Sc3Hf2TaPt6 (Cmmm) was studied in optB88-vdW, where its atomic volume equals 18 A^3/atom. Ga4Se3S (P63mc) (at 4.5 GPa) was studied in rev-vdW-DF2, where its atomic volume equals 22 A^3/atom. Within r²SCAN, InNbP$_2$O$_8$ (C2/m, No. 12) (at p = 3 GPa) is found to have an atomic volume of 14 A^3/atom. 3R graphite (C) (+1.5% axial strain in the [11-20] direction) was studied in vdW-DF2, where its atomic volume equals 9 A^3/atom. When unstrained C (R-3m) is measured, the volume is 8.74 Å³/atom (diffraction). Within PET-OMat-S (machine-learned potential), SrCaFeN$_2$ (C2/m, No. 12) (remark: not the ground state) is found to have an atomic volume of 18 A^3/atom. Sb$_4$As$_2$TeS$_3$ (Cm, No. 8) (-0.8% axial strain in the [010] direction) was studied in HSE06+D3, where its atomic volume equals 26 A^3/atom. Within PET-OMAD-S (machine-learned potential), Pd$_4$In$_3$ (R-3, No. 148) is found to have an atomic volume of 17 A^3/atom. Within rigid-ion Morse (force field), BaZrO$_3$ (I4/mcm, No. 140) (remark: doubtful) is found to have an atomic volume of 15 A^3/atom. When BaZrO3 (Pm-3m) is measured, the volume is 14.73 Å³/atom (diffraction). Within GGA-PBEsol, Hf$_5$Te$_4$ (I4/m, No. 87) is found to have an atomic volume of 23 A^3/atom. Within GGA-PBEsol, Ca$_2$N$_2$Cl (C2/c, No. 15) is found to have an atomic volume of 16 A^3/atom. FePd$_4$Ni$_4$ (I4/mmm, No. 139) was studied in GGA-PBEsol, where its atomic volume equals 13 A^3/atom. Within r²SCAN+D3(BJ), ordered SnS$_{1.25}$Te$_{0.75}$ (P3m1, No. 156) (-2% axial strain in the [1-100] direction) is found to have an atomic volume of 26 A^3/atom. Within PET-MAD-S 1.6 (machine-learned potential), V$_5$AuC$_2$ (Immm, No. 71) is found to have an atomic volume of 12 A^3/atom. Within HSE, PdAgSn$_4$ (P4/mmm, No. 123) is found to have an atomic volume of 24 A^3/atom. Within r²SCAN, Mg$_3$InSn$_4$ (Pmmm, No. 47) is found to have an atomic volume of 24 A^3/atom. Within r²SCAN+D3(BJ), C$_{12}$H$_4$N$_4$S$_3$ (Pna2$_1$, No. 33) is found to have an atomic volume of 12 A^3/atom. When it is measured, the volume is 12.41 Å³/atom (173 K, diffraction).